Simulation summary

According to DFT (LDA), the (110) surface of rock-salt nickel oxide (thickness t = 8.6 Å) (remark: doubtful) has a calculated band-gap energy of 0.00 eV. As measured, bulk NiO (NaCl type, Fm-3m) has a band gap of 4.0 eV (approximate experimental value). According to HSE06+D3(BJ), NaAgP4Bi2Se12 (space group P1) has a calculated band-gap energy of 2.48 eV. At the HSE06@PBE level, sodium yttrium sulfide (NaYS2) (space group R-3m) shows a calculated band-gap energy of 3.38 eV. When NaYS2 (R-3m) is measured, the band gap is 4.01 eV (doped, band edge in photoluminescence excitation). At the revPBE level, the (010) surface of molybdenum diphosphide (MoP2) (space group Cmc2_1) (thickness t = 22.3 Å) shows a calculated band-gap energy of 0.00 eV. Experiment gives bulk MoP2 (orthorhombic Cmc21) a band gap of 0 eV (metallic, no gap). According to hybrid DFT (HSE06), the (001) surface of ReSTe (space group F-43m) (10.0 Å film) (remark: doubtful: the k-mesh, or the interpolation on it, may be too coarse) has a calculated band-gap energy of 0.00 eV. At the r2SCAN+D3(BJ) level, a two-dimensional structure of Na2H6SnO6 (space group R-3) (layer count 2) shows a calculated band-gap energy of 4.36 eV. At the DFT (r2SCAN) level, the (11-20) surface of GaBSb2 (space group R3m) (thickness t = 8.0 Å) shows a calculated band-gap energy of 0.44 eV. According to DFT-PBEsol, a thin film exposing the (10-10) face of tantalum hemicarbide (Ta2C) (ca. 8 Å thick, outermost tantalum exchanged for niobium) has a calculated band-gap energy of 0.00 eV. At the PBEsol+D3 level, the (100) surface of ordered Mg0.2Zn0.8S (space group I-4) (thickness t = 17.1 Å) shows a calculated band-gap energy of 1.66 eV. According to DFT (r2SCAN), InGaAlBSb4 (space group Cm) has a calculated band-gap energy of 0.00 eV. At the r2SCAN+D3(BJ) level, a two-dimensional structure of BiSbSTe2 (space group R3m) (layer count 3) (remark: doubtful: the gap is so narrow that the bands may be crossed or inverted) shows a calculated band-gap energy of 0.08 eV. According to PBEsol+D3(BJ), the (110) surface of B1 zinc oxide (thickness t = 10.6 Å) has a calculated band-gap energy of 0.00 eV. When bulk ZnO (wurtzite, P63mc) is measured, the band gap is 3.2 eV. At the WC level, TaMo2 intermetallic (space group Cmcm) shows a calculated band-gap energy of 0.00 eV. At the DFT (LDA) level, the (001) surface of alpha-molybdenum disilicide (space group I4/mmm) (thickness t = 7.8 Å) shows a calculated band-gap energy of 0.00 eV. According to hybrid DFT (HSE06), the (11-20) surface of MgCdSSe (space group R3m) (thickness t = 8.3 Å) has a calculated band-gap energy of 3.24 eV. According to hybrid DFT (HSE06), InAlO3 (space group R32) has a calculated band-gap energy of 4.21 eV. At the hybrid DFT (HSE06) level, TaVO5 (tantalum vanadium oxide) (space group P2_1/m) shows a calculated band-gap energy of 3.00 eV. According to PBE+rVV10L, 3R-molybdenum disulfide has a calculated band-gap energy of 0.97 eV. According to HSE03, a (010) film of Sc2In3AlN6 (about 10 Å thick (on the ordered crystal's own axes)) has a calculated band-gap energy of 1.06 eV. At the DFT-PBEsol level, the (010) surface of SrTaNO2 (space group Pmc2_1) (thickness t = 23.0 Å) shows a calculated band-gap energy of 1.40 eV. Experiment gives bulk SrTaNO2 (perovskite, I4/mcm) an optical gap of 2.1 eV (powder, from absorption onset wavelength, diffuse reflectance). At the DFT (LDA) level, orthorhombic MgGeN2 (space group Pna21) shows a calculated band-gap energy of 2.85 eV. When MgGeN2 (Pna21) is measured, the band gap is 4.28 eV (film, optical transmittance). At the HSE06@PBE level, a two-dimensional structure of SnGeS2Se2 (space group C2/m) (layer count 2) shows a calculated band-gap energy of 0.83 eV. According to r2SCAN+rVV10, Ti4TaNbMoAl9 (space group Pmmm) has a calculated band-gap energy of 0.00 eV. At the HSE06@PBE level, the (0001) surface of α-quartz silica (space group P3_221) (thickness t = 5.5 Å) shows a calculated band-gap energy of 5.43 eV. In experiments on bulk SiO2 (quartz, P3121), the band gap is 9.0 eV (approximate).